When Ba3RhC3N3 (space group P63/m, no. 176) (uniaxially strained by -1.6% along [11-20]) is calculated with DFT (PBEsol), the hole effective mass (harmonic mean over directions) is 1.286 m₀, the strain energy per atom is 1.106 meV/atom and the axial stress under uniaxial loading (tensile positive) is -0.896 GPa.
When InGaAl5P7 (space group R3m, no. 160) is calculated with PET-OMAD-S (machine-learned potential), the GH is 40.35 GPa, the Hill-averaged Young's modulus is 103.5 GPa, the single-crystal elastic constant C11 is 140.7 GPa, the single-crystal elastic constant C12 is 52.20 GPa, the single-crystal elastic constant C13 is 43.24 GPa and the single-crystal elastic constant C33 is 153.0 GPa.
When Ca2ScTaO6 (space group P4/mmm, no. 123) is calculated with HSE03, the calculated min. direct gap is 3.128 eV.
We ran DFT (PBEsol) on SrPbMgH6 (space group P3m1, no. 156) (under +3.6% shear between [0001] and [1-100]) and found that its median photon energy hν for optical transitions is 4.014 eV, its strain energy per atom is 1.548 meV/atom and its tangential stress is 1.189 GPa.
We ran N12 on LiTaPtZn (space group F-43m, no. 216) and found that its formation enthalpy is -0.38 eV/atom.
When Ba2HgAs2 (space group Cmc21) (-2.4% biaxial strain in the (001) plane) is calculated with hybrid DFT (HSE06), the mean atomic volume is 31.9 Å^3/atom.
We ran DFT-LDA on C2H6S6 (space group P21/c) and found that its electron effective mass m* is 1.91 m₀.
In the lab, unstrained WO3 (P21/c) shows a volume of 13.24 Å³/atom (diffraction). When β-tungsten trioxide (space group Pbcn, no. 60) ((001) plane strained biaxially by -1%) is calculated with r2SCAN+rVV10+SOC, the mean atomic volume is 13.0 Å^3/atom.
When TiGeO4 (space group I-4, no. 82) ((001) plane strained biaxially by -0.75%) is calculated with rigid-ion Morse (force field) (remark: doubtful), the mean atomic volume is 21.9 Å^3/atom.
We ran DFT (PBEsol) on Hf2GeSiO8 (space group P-4m2) (+1.5% biaxial strain in the (001) plane, other dimensions held) and found that its average nearest-neighbour interatomic distance is 1.897 angstrom, its shortest center-to-vertex distance in the Si coordination polyhedron is 1.742 angstrom and its longest Si–neighbour distance in the first coordination sphere is 1.930 angstrom.
We ran DFT (r2SCAN) on Pb4N2Se (space group Cmcm, no. 63) and found that its calculated Eg is 0.00 eV.
We ran DFT (PBEsol) on Ca3Al2S5Se (space group R3, no. 146) and found that its formation enthalpy is -1.50 eV/atom.